formula, space group, case, theory, remark, result, lab value
WTaIr2Co4, Amm2, -, DFT-PBE, doubtful: it includes the strain energy of another functional's geometry, E_form -0.24 eV per atom, -
AlB3N4, #187, -, PBE+D3(BJ), -, hole eff. mass (directional harmonic avg.) 1.245 mₑ, -
Ni2AgSn, #225, -, DFT-PBEsol, -, V/N 14.1 Å3/atom, -
wurtzite lithium bromide, -, -, PET-MAD-S 1.6 (machine-learned potential), -, V/N 24.9 Å3/atom, LiBr (Fm-3m): volume 20.81 Å³/atom (diffraction)
ordered W0.25Mo0.75S2, #25, (010)-plane biaxial strain: -3%, GFN1-xTB (tight binding), doubtful: it relaxed to a cell whose proportions differ from the given one's by over 8%, V/N 16.7 Å3/atom, -
FePt2Ni, #123, (110)-plane biaxial strain: +2%, DFT-PBE, doubtful, average Fermi velocity 3.191 10⁵ m/s, -
In5P2As2Sb, #44, (001)-plane biaxial strain: -3%, DFT-PBE, -, calculated electronic band gap 0.00 eV, -
Si4C3Ge, #156, -, GFN1-xTB (tight binding), -, V/N 14.3 Å3/atom, -
In2Ga2Se3Te, #8, (100)-plane biaxial strain: +1%, DFT (LDA), -, strain energy 1.496 meV atom⁻¹; average in-plane stress (tensile positive) 0.866 GPa, -
GaCu, #156, -, DFT-PBE, -, V/N 14.6 Å3/atom, -
ZrWSe5, #107, -, PET-OMat-S (machine-learned potential), -, E_form -0.26 eV per atom, -
wurtzite GaN, P63mc, -1.2% uniaxial strain along [1-100], optB88-vdW, -, lowest optical phonon frequency at Γ (imaginary shown as negative) 128.7 cm^-1, -
Be3CdO4, Pm, +3% biaxial strain in the (001) plane, CHGNet 0.3.0 (machine-learned potential), -, strain energy 11.84 meV atom⁻¹; average in-plane stress (tensile positive) 6.073 GPa, -
InBNP, Cm, -, PW91, doubtful: it includes the strain energy of another functional's geometry, E_form 0.12 eV per atom, -
delta′-dititanium nitride, -, (001)-plane biaxial strain: +1%, GFN1-xTB (tight binding), -, strain energy 1.562 meV atom⁻¹; average in-plane stress (tensile positive) 1.942 GPa, -
InGaAlAs3, #156, "under uniaxial strain of +1.5% in the [11-20] direction, other dimensions fixed", PBE+D3(BJ), -, strain energy 1.943 meV atom⁻¹; uniaxial stress (tension positive) 1.637 GPa, -
LiIn7, #187, -, DFT-PBE, -, average DOS within approximately ±0.2 eV of the Fermi level 0.417 states/eV per atom, -
TaSbO5, #107, -, DFT-PBE, -, a-axis length 5.337 angstrom; c 9.314 angstrom; mass density 4.790 g cm⁻³; mean distance to the closest neighbouring atom 1.915 angstrom; minimum distance from Ta to its nearest neighbors 1.868 angstrom; largest Ta–ligand distance in the first coordination shell 1.934 angstrom, -
CuCd4As3, P-6m2, at 3 GPa, DFT-PBEsol, -, V/N 20.3 Å3/atom, -
GeSi2O6, #21, (010)-plane biaxial strain: +2%, SevenNet-l3i5 (machine-learned potential), -, strain energy 6.516 meV atom⁻¹; average in-plane stress (tensile positive) 3.523 GPa, -
beta-zinc pyrovanadate, #12, in the Zn2As2O7 lattice, DFT-PBE, -, mean distance to the closest neighbouring atom 1.775 angstrom; ⟨d⟩ from the V site to its 4 NNs 1.728 angstrom, -
Bi8Te9, #166, -, GFN1-xTB (tight binding), -, V/N 30.7 Å3/atom, volume 34.02 Å³/atom (diffraction)
matlockite-type SrFCl, -, -, GLLB-SC, -, calculated smallest direct gap 10.15 eV, -
Ni4InSi, #187, -, DFT-PBE, -, average DOS within approximately ±0.2 eV of the Fermi level 0.603 states/eV per atom, -